[r2SCAN meta-GGA] ThNiGe [#194]: E_form = -0.81 eV atom⁻¹
[r2SCAN+rVV10] CsMgCl3 [P63/mmc]: magnetic moment = 0.00 Bohr magnetons per atom
[our DFT code (r2SCAN, Freysoldt)] single Al dopant in HfO2 at a relative chemical potential Δμ(O) of −3 eV (remark: Fermi level 2 eV below the conduction edge): defect formation energy (DFE) = 1.21 eV
[DFT (PBE)] NiAs-type IrSn [P63/mmc]: volume per atom = 19.9 A^3/atom; vs observed: volume = 19.05 Å³/atom (diffraction)
[r2SCAN meta-GGA] Ni3RhGa3Ge [#146]: calculated bandgap = 0.00 eV
[DFT (PBE)] delta-YH2 [Fm-3m]: calculated bandgap = 0.00 eV
[r2SCAN meta-GGA] Rb3Mg(PH2)2(PO4) [#2]: volume per atom = 20.0 A^3/atom
[VASP (LDA)] atom of mercury dislodged from its site in a GaP lattice held at +1.5% strain: TDE = 9.54 eV, critical electron energy for knock-on displacement = 563 keV, FP formation energy = 4.95 eV, relaxation volume of the pair = -1.28 Å3
[r2SCAN+rVV10] V2ReTc [#225], (1 0 0) surface plane: surface energy γ = 4.19 J m-2
[r2SCAN meta-GGA] LiSi2BO6 [C2]: magnetic moment = 0.00 Bohr magnetons per atom
[RPBE] SrGa2 [#74], (0 1 1) surface plane: dissociative adsorption barrier of gas-phase NH3 (RPBE) = 0.47 eV, dissociation barrier of adsorbed NH3 (RPBE) = 1.03 eV, DFT-RPBE transition state energy for dissociative chemisorption of NH3 = 0.47 eV, RPBE E_ads(NH3, molecular) = -0.56 eV, final-state energy EFS for NH3 dissociation (adjacent fragments, RPBE) = -0.49 eV
[r2SCAN meta-GGA] CsBaBiF6 [#63]: magnetic moment = 0.00 Bohr magnetons per atom